First-principles data

When Zr4GaSi [I422] is calculated with HSE12, the theoretical band gap Eg is 0.0 eV. When SrPd4O8 [R-3m] ((0001)-plane biaxial strain: -1.5%) is calculated with AM05, the strain energy Es is 4.019 meV/atom and the average in-plane stress (tensile positive) is -3.054 GPa. When Au3PSSe3 [Cm] is calculated with MN15, the V/N is 23 Å3/atom. We ran DFT-PBEsol on HfZrV6Ge4 [Amm2] (-1.2% biaxial strain in the (001) plane) and found that its V/N is 15 Å3/atom. When Y5Sc3Sb8 [R-3m] is calculated with vdW-DF-C09 (remark: doubtful: it includes the strain energy of another functional's geometry), the E_f is -1.1 eV/atom. When Rb4Al5In [Imm2] (+2% biaxial strain in the (001) plane, other dimensions held) is calculated with DFT-HSE06, the theoretical Eg (direct) is 0.639 eV. When Gd3SbO3 [C2/m] (at p = 10 GPa) is calculated with HISS (remark: not the ground state), the theoretical band gap Eg is 1.1 eV. We ran DFT-r2SCAN on NbRu5CuAl5 [I-4m2] and found that its D(E) averaged from about 0.4 eV below to about 0.4 eV above EF is 0.356 states/eV per atom, its GH is 112.4 GPa, its polycrystalline Young's modulus (Hill) is 286.4 GPa, its elastic stiffness coefficient c11 is 371.4 GPa, its elastic stiffness coefficient c12 is 122.3 GPa and its elastic stiffness coefficient c13 is 141.7 GPa. We ran DFT-HSE06 on BaSrLaTaO6 [Cm] (under uniaxial strain of -1.5% in the [001] direction) and found that its theoretical Eg (direct) is 5.394 eV, its strain energy Es is 2.004 meV/atom and its stress along the uniaxial loading direction (positive for tension) is -2.609 GPa. We ran DFT-PBEsol on NaH [Fm-3m] and found that its theoretical band gap Eg is 3.6 eV. We ran r2SCAN+D3(BJ) on WTa2S4Se2 [P-6m2] and found that its D(E) averaged from about 0.2 eV below to about 0.2 eV above EF is 0.568 states/eV per atom. We ran DFT (LDA) on P2O3 [R3m] (remark: doubtful: it relaxed to a cell whose proportions differ from the given one's by over 8%) and found that its V/N is 16 Å3/atom. Experimentally, P2O3 (P21/m) has a volume of 16.60 Å³/atom (diffraction).